According to PBE, trigonal Ta<sub>2</sub>TiC<sub>3</sub> (P-3m1) (-2.25% biaxial strain in the (11-20) plane) has a unit-cell parameter a of 3.099 Å, a unit cell dimension c of 7.488 Å, a theoretical density of 11.68 g cm⁻³, an average nearest-neighbor distance of 2.160 Å, a shortest C–neighbor distance in the first coordination shell of 2.142 Å and a maximum first-shell C–neighbour separation r<sub>max</sub> of 2.228 Å.

At the PBE+U level, Mg2CoAlO5 (Ima2) shows a unit-cell parameter a of 13.22 Å, a cell parameter along the b axis of 5.201 Å and a unit cell dimension c of 5.141 Å.

At the PBE+D3(BJ) level, trigonal InGa<sub>3</sub>TeSe<sub>3</sub> (P3m1) (+2% uniaxial strain along [11-20]) shows a unit-cell parameter a of 3.904 Å, a unit cell dimension c of 16.32 Å, a theoretical density of 5.241 g cm⁻³, an average nearest-neighbor distance of 2.544 Å, a shortest In–neighbor distance in the first coordination shell of 2.615 Å and a maximum first-shell In–neighbour separation r<sub>max</sub> of 2.788 Å.

At the PBEsol level, rhombohedral InAlPAs (R3m) (-1.5% biaxial strain in the (0001) plane) shows a unit-cell parameter a of 4.014 Å, a unit cell dimension c of 20.28 Å, a theoretical density of 4.362 g cm⁻³, an average nearest-neighbor distance of 2.457 Å, a shortest As–neighbor distance in the first coordination shell of 2.442 Å and a maximum first-shell As–neighbour separation r<sub>max</sub> of 2.552 Å.

At the PBEsol level, trigonal ordered W<sub>0.5</sub>Mo<sub>0.5</sub>N (P-3m1) shows a unit-cell parameter a of 2.827 Å, a unit cell dimension c of 5.696 Å, a theoretical density of 12.96 g cm⁻³, an average nearest-neighbor distance of 2.165 Å, a shortest W–neighbor distance in the first coordination shell of 2.163 Å and a maximum first-shell W–neighbour separation r<sub>max</sub> of 2.163 Å.

At the PBE+D3(BJ) level, trigonal ordered SnS<sub>1.5</sub>Se<sub>0.5</sub> (P3m1) (-2% biaxial strain in the (0001) plane) shows a unit-cell parameter a of 3.635 Å, a unit cell dimension c of 23.88 Å, a theoretical density of 5.016 g cm⁻³, an average nearest-neighbor distance of 2.599 Å, a shortest S–neighbor distance in the first coordination shell of 2.573 Å and a maximum first-shell S–neighbour separation r<sub>max</sub> of 2.576 Å.

According to PBE+D3(BJ), γ-GaSe (R3m) has a unit-cell parameter a of 3.780 Å, a unit cell dimension c of 23.81 Å, a theoretical density of 5.029 g cm⁻³ and an average nearest-neighbor distance of 2.467 Å. Measurements on GaSe (R3m) find a = 3.746, c = 23.91 Å (rhombohedral, 298 K, hexagonal axes). Measurements on GaSe (hexagonal (lamellar)) find a density of 5.01 g/cm³.

At the PBE level, cubic CsPbI<sub>3</sub> (Pm-3m) (at 2 GPa) shows a unit-cell parameter a of 6.164 Å, a theoretical density of 5.110 g cm⁻³ and an average nearest-neighbor distance of 3.338 Å. Measurements on CsPbI3 (cubic perovskite, Pm-3m) at ambient pressure find a = 6.289 Å.

At the PBE level, orthorhombic Na<sub>2</sub>PtO<sub>2</sub> (Immm) (+0.5% uniaxial strain along [001]) shows a unit-cell parameter a of 3.171 Å, a cell parameter along the b axis of 4.637 Å, a unit cell dimension c of 9.631 Å, a theoretical density of 6.403 g cm⁻³, an average nearest-neighbor distance of 2.180 Å and a shortest O–neighbor distance in the first coordination shell of 2.069 Å. As measured, Na2PtO2 (Immm) has a = 3.119, b = 4.585, c = 9.588 Å (diffraction, on the paper's own axes).

At the r²SCAN level, trigonal TiSiC<sub>2</sub> (P3m1) (+1.5% uniaxial strain along [1-100]) shows a unit-cell parameter a of 3.223 Å, a unit cell dimension c of 10.58 Å, a theoretical density of 3.519 g cm⁻³, an average nearest-neighbor distance of 1.940 Å, a shortest Si–neighbor distance in the first coordination shell of 1.888 Å and a maximum first-shell Si–neighbour separation r<sub>max</sub> of 1.957 Å.

According to PBE+U, monoclinic Na<sub>2</sub>Co<sub>2</sub>O<sub>3</sub> (P2<sub>1</sub>/c) has a unit-cell parameter a of 5.874 Å, a cell parameter along the b axis of 5.882 Å, a unit cell dimension c of 6.077 Å and a β (conventional cell) of 119.0 degrees.

According to r²SCAN, rhombohedral Li<sub>5</sub>F<sub>3</sub>Cl<sub>2</sub> (R-3m) (at 3 GPa) has a unit-cell parameter a of 3.146 Å, a unit cell dimension c of 37.47 Å, a theoretical density of 2.522 g cm⁻³ and an average nearest-neighbor distance of 2.158 Å.

At the PBE level, monoclinic In<sub>3</sub>PAsBi (Pm) shows a unit-cell parameter a of 7.776 Å, a cell parameter along the b axis of 4.455 Å, a unit cell dimension c of 11.00 Å, a theoretical density of 5.747 g cm⁻³, an average nearest-neighbor distance of 2.681 Å and a β (conventional cell) of 90.34 degrees.

According to PBE+D3(BJ), hexagonal ordered W<sub>0.75</sub>Mo<sub>0.25</sub>Se<sub>2</sub> (P-6m2) has a unit-cell parameter a of 3.280 Å, a unit cell dimension c of 25.55 Å, a theoretical density of 8.924 g cm⁻³, an average nearest-neighbor distance of 2.534 Å, a shortest Mo–neighbor distance in the first coordination shell of 2.528 Å and a maximum first-shell Mo–neighbour separation r<sub>max</sub> of 2.528 Å.

At the PBE level, tetragonal Li<sub>2</sub>TaSbO<sub>6</sub> (P4/m) (at 12 GPa) shows a unit-cell parameter a of 5.276 Å, a unit cell dimension c of 3.877 Å, a theoretical density of 6.348 g cm⁻³, an average nearest-neighbor distance of 2.021 Å, a shortest O–neighbor distance in the first coordination shell of 1.938 Å and a maximum first-shell O–neighbour separation r<sub>max</sub> of 1.962 Å.

According to PBE, rhombohedral ordered Ta<sub>0.625</sub>Nb<sub>0.375</sub>C (R3m) (+0.75% uniaxial strain along [0001]) has a unit-cell parameter a of 3.162 Å, a unit cell dimension c of 62.54 Å, a theoretical density of 11.77 g cm⁻³, an average nearest-neighbor distance of 2.238 Å, a shortest Ta–neighbor distance in the first coordination shell of 2.228 Å and a maximum first-shell Ta–neighbour separation r<sub>max</sub> of 2.248 Å.

At the PBE+U level, Sr5Co2V3O14 (P-3m1) shows a unit-cell parameter a of 5.713 Å and a unit cell dimension c of 11.75 Å.

According to PBEsol, hexagonal WN (P6<sub>3</sub>mc) (-1% uniaxial strain along [0001]) has a unit-cell parameter a of 5.696 Å, a unit cell dimension c of 5.682 Å, a theoretical density of 16.46 g cm⁻³, an average nearest-neighbor distance of 2.153 Å, a shortest W–neighbor distance in the first coordination shell of 2.142 Å and a maximum first-shell W–neighbour separation r<sub>max</sub> of 2.207 Å. When unstrained WN (hexagonal, P-6m2) is measured, the density is 15940 kg/m³, or 15.94 g/cm³.

According to PBEsol, marcasite-type FeSe2 (Pnnm) has a unit-cell parameter a of 4.726 Å, a cell parameter along the b axis of 5.694 Å, a unit cell dimension c of 3.549 Å, a theoretical density of 7.435 g cm⁻³ and an average nearest-neighbor distance of 2.330 Å. In the lab, it shows a = 4.804, b = 5.784, c = 3.586 Å (diffraction, on the paper's own axes) and a density of 7.134 g/cm³ (ferroselite, 298 K, X-ray cell volume).

At the PBE level, monoclinic CsH<sub>2</sub>PO<sub>4</sub> (P2<sub>1</sub>/m) (+0.75% biaxial strain in the (001) plane) shows a unit-cell parameter a of 4.991 Å, a cell parameter along the b axis of 6.500 Å, a unit cell dimension c of 7.955 Å, a theoretical density of 3.082 g cm⁻³, an average nearest-neighbor distance of 1.486 Å and a shortest O–neighbor distance in the first coordination shell of 1.018 Å. In the lab, CsH2PO4 (P21/m) shows a = 7.899, b = 6.325, c = 4.89 Å (200 K, experimental value quoted from Frazer et al., on the paper's own axes). In the lab, unstrained CsH2PO4 (monoclinic, P21/m) shows a density of 3.2 g/cm³.

According to PBE+D3(BJ), trigonal WMo<sub>2</sub>VS<sub>8</sub> (P3m1) (+1% uniaxial strain along [11-20]) has a unit-cell parameter a of 3.151 Å, a unit cell dimension c of 23.86 Å, a theoretical density of 5.495 g cm⁻³, an average nearest-neighbor distance of 2.385 Å, a shortest V–neighbor distance in the first coordination shell of 2.346 Å and a maximum first-shell V–neighbour separation r<sub>max</sub> of 2.354 Å.

At the PBEsol level, orthorhombic MnCoNi<sub>2</sub> (Pmmm) shows a unit-cell parameter a of 2.461 Å, a cell parameter along the b axis of 3.505 Å, a unit cell dimension c of 4.939 Å, a theoretical density of 9.013 g cm⁻³, an average nearest-neighbor distance of 2.438 Å and a shortest Ni–neighbor distance in the first coordination shell of 2.417 Å.

According to r²SCAN, Ti3Mo3Al2C4 (P-3m1) has a unit-cell parameter a of 3.061 Å, a unit cell dimension c of 18.51 Å, a theoretical density of 5.896 g cm⁻³, an average nearest-neighbor distance of 2.223 Å, a shortest Al–neighbor distance in the first coordination shell of 2.806 Å and a maximum first-shell Al–neighbour separation r<sub>max</sub> of 3.061 Å.

According to PBE, orthorhombic Na<sub>2</sub>KS<sub>3</sub> (Amm2) (+1.5% uniaxial strain along [100]) has a unit-cell parameter a of 5.727 Å, a cell parameter along the b axis of 13.66 Å, a unit cell dimension c of 7.991 Å, a theoretical density of 1.926 g cm⁻³, an average nearest-neighbor distance of 2.563 Å and a shortest S–neighbor distance in the first coordination shell of 2.140 Å.